Simulation summary

- (100) orthorhombic Nb2CN surface (Imm2), slab thickness = 7.5 Å: PBE average distance from each atom to its closest neighbor 2.140 angstrom, slab thickness between the outermost nuclei 5.797 angstrom, shortest interatomic contact 2.019 angstrom
- Ta2Nb4CN2 (C2): PBE volume per atom 13.7 Å^3/atom
- ZrMoP2 (P-6m2), (11-20) surface, 9.9 Å film: PBEsol average distance from each atom to its closest neighbor 2.449 angstrom, slab thickness between the outermost nuclei 8.221 angstrom, shortest interatomic contact 2.361 angstrom
- monoclinic Ta5Nb2C7 (C2/m): PBE density of states N(E) averaged over approximately EF ± 0.4 eV 0.327 states/eV per atom
- orthorhombic tridymite (silica) (C2221), (110) surface, slab thickness = 13.2 Å: HSE06@PBE calculated band gap Eg 3.54 eV; vs expt.: bulk SiO2 (P3221): optical gap = 9.65 eV (low-loss EELS onset)
- monoclinic WMoGe2Si2 (C2/m): PET-MAD-S 1.6 (machine-learned potential) ΔHf -0.15 eV atom⁻¹
- monoclinic CuAlSiSe4 (C2), silver at the copper position, 1-in-6 replacement: PBE unit-cell parameter a 7.819 angstrom, unit-cell edge length b 10.86 angstrom, unit-cell parameter c 8.041 angstrom, average of the 4 shortest interatomic distances from the doping site 2.615 angstrom, ΔV/V (per-atom volumes) 1.432 %
- rhombohedral RbAsF6 (rubidium hexafluoroarsenate) (R-3): PBE unit-cell parameter a 7.754 angstrom, unit-cell parameter c 7.719 angstrom, D_calc 3.400 g/cm3, average distance from each atom to its closest neighbor 1.937 angstrom, shortest interatomic contact 1.776 angstrom; vs expt.: a = 7.497 Å (single crystal, single-crystal X-ray diffraction)
- fcc aluminum, neutral nitrogen at an interstitial site, 36-atom simulation cell: PBE density of states N(E) averaged over approximately EF ± 0.4 eV 0.394 states/eV per atom
- tetragonal Sr2TiSnO6 (I4/m): SevenNet-0+D3(BJ) (machine-learned potential) ΔHf -2.83 eV atom⁻¹
- ordered GeS0.25Se0.75, free-standing 2D crystal: revTPSS calculated band gap Eg 1.02 eV
- monoclinic lanthanum tantalate: PBEsol shortest interatomic contact 1.923 angstrom
- YCl (yttrium monochloride), sulfur at the chlorine position in a sheet, 25% S-doped: rSCAN density of states N(E) averaged over approximately EF ± 0.4 eV 0.818 states/eV per atom
- (110) tetragonal YPaO4 surface (I41/amd), slab thickness = 5.7 Å: r²SCAN0 ionization potential 6.04 eV
- tetragonal Cu2CoSnS4 (copper cobalt tin sulfide) (I-42m), iron at the cobalt position, 1-in-4 replacement: WC (remark: doubtful: it includes the strain energy of another functional's geometry) substitution energy -0.27 eV
- (11-20) rhombohedral ordered In0.8Ga0.2P surface (R3m), slab thickness = 8.2 Å: r2SCAN average distance from each atom to its closest neighbor 2.472 angstrom, slab thickness between the outermost nuclei 6.786 angstrom, shortest interatomic contact 2.316 angstrom